Simulation summary

According to r²SCAN+rVV10, C5H5Br2N [Pca21] has an atomic volume of 12.9 A^3/atom. Experimentally, it has a volume of 13.59 Å³/atom (293 K, diffraction).
At the DFT (PBEsol) level, CaAg6Ge2 [P4/mmm] shows a density of states within about 0.2 eV of the Fermi energy of 0.252 states/eV per atom.
According to PET-MAD-S 1.6 (machine-learned potential), BaCaHgAs2 [Cmc21] has a softest optical mode frequency at q = 0 (negative if unstable) of 46.23 1/cm.
At the DFT (LDA) level, Hf3Mn2Ag [P4/mmm] shows a density of states within about 0.2 eV of the Fermi energy of 0.767 states/eV per atom, a polycrystalline shear modulus in the Voigt-Reuss-Hill approximation of 50.76 GPa, a polycrystalline Young's modulus (Hill) of 137.8 GPa, a C11 of 292.2 GPa, a C12 of 86.54 GPa and a C13 of 120.0 GPa.
At the DFT (r2SCAN) level, TaRh [Pmma] shows a calculated density of 15.08 g/cm³, an average distance from each atom to its closest neighbor of 2.746 Å, an a-axis length of 13.70 Å, a unit cell dimension b of 2.848 Å, a lattice parameter c of 4.807 Å and a mean distance between the rhodium site and the 12 closest atoms of 2.807 Å.
According to r²SCANh, Mg4ZnSeTe4 [I-4m2] (on the lattice of Cd4ZnSeTe4) has a computed min. direct gap of 2.846 eV.
According to hybrid DFT (HSE06), CsTaAs2O8 [C2/m] (+0.5% equibiaxial strain in (010)) has an a-axis length of 9.013 Å, a unit cell dimension b of 5.451 Å, a lattice parameter c of 9.186 Å, a calculated density of 4.361 g/cm³, an average distance from each atom to its closest neighbor of 1.824 Å and a shortest As–neighbor distance in the first coordination shell of 1.632 Å.
At the MACE-MPA-0 (machine-learned potential) level, Nb2Se3 [P21/m] (+1.2% equibiaxial strain in (100)) shows an atomic volume of 21.4 A^3/atom. Experimentally, unstrained Nb2Se3 (P21/m) has a volume of 20.02 Å³/atom (diffraction).
At the DFT (PBEsol) level, NaLaSn2O6 [P4/mmm] shows a computed VBM–CBM gap of 1.61 eV.
According to LDA (VWN), CrMn2Cu [Fm-3m] (remark: doubtful) has a computed VBM–CBM gap of 0.00 eV.
At the B3LYP level, MnSn2O2Cl2 [C2/m] (parallel spins) shows a computed VBM–CBM gap of 3.86 eV.
According to DFT (r2SCAN), Sc2GeTe [P3m1] has an atomic volume of 23.8 A^3/atom.
According to DFT (PBEsol), Ba2CoLiN [P4/mmm] has a density of states within about 0.2 eV of the Fermi energy of 0.558 states/eV per atom, a polycrystalline shear modulus in the Voigt-Reuss-Hill approximation of 26.95 GPa, a polycrystalline Young's modulus (Hill) of 68.66 GPa, a C11 of 91.39 GPa, a C12 of 12.04 GPa and a C13 of 15.50 GPa.
At the PET-OMAD-S+D3(BJ) (machine-learned potential) level, As4Te5 [P21/m] shows an atomic volume of 27.1 A^3/atom.
According to AM05, Hf3Ni4Zn2 [C2/m] (remark: doubtful: it includes the strain energy of another functional's geometry) has an E_f of -0.39 eV atom⁻¹.
At the HSE06+D3(BJ) level, Sn3S3Se2Te [P3m1] (-1.6% equibiaxial strain in (0001)) (remark: doubtful: the average over energy may be far from the value at the Fermi level itself, and can even change the other way) shows a density of states within about 0.2 eV of the Fermi energy of 0.096 states/eV per atom.
According to hybrid DFT (HSE06), Ni2GeS4 [Fd-3m] has an atomic volume of 16.5 A^3/atom.
According to hybrid DFT (HSE06), Ta5Fe4Cu [P4/mmm] (remark: doubtful) has an E_f of 0.12 eV atom⁻¹.
At the SCAN+rVV10 level, Na3Ba3Sb2Bi [P-62m] shows an atomic volume of 35.3 A^3/atom.
At the DFT (r2SCAN) level, YAgSSe [P21] (at a pressure of 8 GPa) shows a computed min. direct gap of 1.269 eV.
At the DFT (PBEsol) level, Pt3Se [Cmcm] shows an atomic volume of 16.2 A^3/atom.
At the DFT (r2SCAN) level, ordered Hg0.375Mg0.625S0.875Se0.125 [P3m1] (+2% equibiaxial strain in (0001)) shows a relative change in the (0001) interplanar spacing of -1.857 %.
According to DFT (PBE), La5Ni2Ag2In2 [Pbam] has a largest on-site spin moment of 0.000 μB.
At the DFT (PBEsol) level, ZrMn2 [Fd-3m] shows a magnetic moment of 0.46 μ_B/atom.
At the SevenNet-l3i5 (machine-learned potential) level, PtNi2Pb4 [R-3m] shows an atomic volume of 22.2 A^3/atom.
At the DFT (r2SCAN) level, Ba3Ga4Pb2 [C2/m] shows a calculated density of 6.389 g/cm³, an average distance from each atom to its closest neighbor of 2.907 Å, an a-axis length of 13.15 Å, a unit cell dimension b of 4.619 Å, a lattice parameter c of 9.496 Å and a lattice angle β of the conventional cell of 94.99 deg.
According to r²SCANh, BaLaCuS2Se [Cmcm] has a computed min. direct gap of 2.296 eV.
According to vdW-DF2, Pt2Pb3 [P-3m1] (remark: without LO-TO splitting) has a highest Γ-point phonon frequency of 101 1/cm.
At the PBEsol+DMFT level, CaCuO2 [P21/m] (at a pressure of 2 GPa) shows a maximum PM-phase persistent d-shell moment of 0.846 μB and a highest instantaneous on-site magnetic moment of the d electrons of 0.937 μB.
According to DFT (PBEsol), V2WMn2 [R-3m] has an incompressibility of 264 GPa.
According to OFR2, CoAu3In4 [P-3m1] (remark: doubtful: it includes the strain energy of another functional's geometry) has an E_f of -0.17 eV atom⁻¹.
At the vdW-DF2 level, Pd3Se [Cmcm] shows a density of states within about 0.2 eV of the Fermi energy of 0.402 states/eV per atom.